DFT results

Q: What does HSE give for cubic Laves phase LaPt2?
A: The magnetic moment is 0.00 μB per atom.

Q: What does rev-vdW-DF2 give for A15 V3Si?
A: The magnetic moment is 0.00 μB per atom.

Task: estimate the r²SCAN+D3 result for Cu2CoSnS4 [I-42m] (remark: in its own antiferromagnetic order).
Answer: magnetic moment 0.00 μB per atom

Q: What does optB86b-vdW give for hexagonal Ti5Si3?
A: The magnetic moment is 0.00 μB per atom.

Q: What does optB86b-vdW give for CrF2 [P21/c]?
A: The magnetic moment is 1.33 μB per atom.

Q: What does SCAN give for A15 Nb3Sn [Pm-3n]?
A: The magnetic moment is 0.09 μB per atom.

Task: estimate the revTPSS result for CuFeSe2 [P-42m] (remark: in its own antiferromagnetic order).
Answer: magnetic moment 0.00 μB per atom

Task: estimate the BEEF-vdW result for CoGa2O4 [Imma] (remark: in its own antiferromagnetic order).
Answer: magnetic moment 0.00 μB per atom

Task: estimate the optB88-vdW result for berthierite (FeSb2S4).
Answer: magnetic moment 0.00 μB per atom

Task: estimate the LAK result for VOCl [Pmmn] (remark: in its own antiferromagnetic order).
Answer: magnetic moment 0.00 μB per atom

Q: What does rVV10 give for A15 V3Sn [Pm-3n]?
A: The magnetic moment is 0.00 μB per atom.

Task: estimate the r²SCAN+D3 result for NaYbS2 [R-3m] (remark: in its own antiferromagnetic order).
Answer: magnetic moment 0.00 μB per atom
As measured, it has a saturation moment per atom of 0.4 μB (in a saturating field, in the basal plane, high-field magnetization).